Calculated properties

Task: estimate the r2SCAN+rVV10 result for orthorhombic silver tin telluride (AgSn2Te3) [Immm, #71].
Answer: shear modulus G 22 GPa and E 58 GPa

Q: What does r2SCAN+rVV10 give for tetragonal barium sulfide (BaS3) [P-421m, #113]?
A: The shear modulus G is 26 GPa and the E is 65 GPa.

Task: estimate the r²SCAN result for cubic Mn-Co compound MnCo [Pm-3m, #221].
Answer: shear modulus G 119 GPa and E 299 GPa

Task: estimate the r2SCAN+U result for monoclinic ZnNiP2O7 [P21/c, #14].
Answer: shear modulus G 62 GPa and E 160 GPa

Q: What does r²SCAN give for orthorhombic tungsten manganese boride (W3Mn3B4) [Amm2, #38]?
A: The shear modulus G is 196 GPa and the E is 474 GPa.

Q: What does r2SCAN+rVV10 give for hexagonal potassium magnesium oxide (K6MgO4) [P63mc, #186]?
A: The shear modulus G is 21 GPa and the E is 54 GPa.

Q: What does r2SCAN+rVV10 give for rhombohedral Mg-Rh-Cu compound Mg2RhCu3 [R-3m, #166]?
A: The shear modulus G is 50 GPa and the E is 132 GPa.

Task: estimate the r²SCAN result for orthorhombic Y-Pt-Al compound YPtAl [Pnma, #62].
Answer: shear modulus G 37 GPa and E 100 GPa

Q: What does r²SCAN give for SnTe3O8 [Ia-3]?
A: The shear modulus G is 38 GPa and the E is 83 GPa.

Q: What does r²SCAN give for hexagonal Ho-Ga compound HoGa3 [P63/mmc, #194]?
A: The shear modulus G is 54 GPa and the E is 132 GPa.

Task: estimate the r²SCAN result for orthorhombic lanthanum hafnium oxide (La2HfO5) [Pnma, #62].
Answer: shear modulus G 55 GPa and E 143 GPa

Task: estimate the r²SCAN result for monoclinic fergusonite LuNbO4.
Answer: shear modulus G 65 GPa and E 172 GPa

Q: What does r²SCAN give for wurtzite ZnTe?
A: The shear modulus G is 25 GPa and the E is 64 GPa.
In experiments on ZnTe (F-43m), the shear modulus is 23.5 GPa and the Young's modulus is 60 GPa (polycrystal, 298 K).

Q: What does r2SCAN+rVV10 give for triclinic palladium tungsten selenide (PdW7Se16) [P1, #1]?
A: The shear modulus G is 30 GPa and the E is 75 GPa.

Task: estimate the r²SCAN result for IrO2 [P42/mnm].
Answer: shear modulus G 109 GPa and E 290 GPa

Q: What does r²SCAN give for orthorhombic iron titanium oxide (Fe2TiO5) [Cmcm, #63]?
A: The shear modulus G is 70 GPa and the E is 187 GPa.

Task: estimate the r2SCAN+rVV10 result for B2 TiCo [Pm-3m, #221].
Answer: shear modulus G 91 GPa and E 231 GPa
Experimentally, it has a shear modulus of 54 GPa and a Young's modulus of 143 GPa.

Task: estimate the LDA result for Fe2VGa [Fm-3m].
Answer: shear modulus G 137 GPa and E 351 GPa

Q: What does r²SCAN give for tetragonal Mn-Co-Al compound MnCo5Al2 [I4/mmm, #139]?
A: The shear modulus G is 114 GPa and the E is 285 GPa.

Q: What does r2SCAN+rVV10 give for tetragonal ordered CdSn0.5Si0.5P2 [I-4, #82]?
A: The shear modulus G is 36 GPa and the E is 92 GPa.

Q: What does r2SCAN+rVV10 give for monoclinic Mg-Tl compound Mg7Tl5 [C2/m, #12]?
A: The shear modulus G is 10 GPa and the E is 27 GPa.

Q: What does r²SCAN give for Ni2HfGe [Cmcm]?
A: The shear modulus G is 72 GPa and the E is 191 GPa.

Q: What does r²SCAN give for L21 Co2FeGe?
A: The shear modulus G is 103 GPa and the E is 265 GPa.

Q: What does r²SCAN give for Y3SiO [Pnma]?
A: The shear modulus G is 56 GPa and the E is 139 GPa.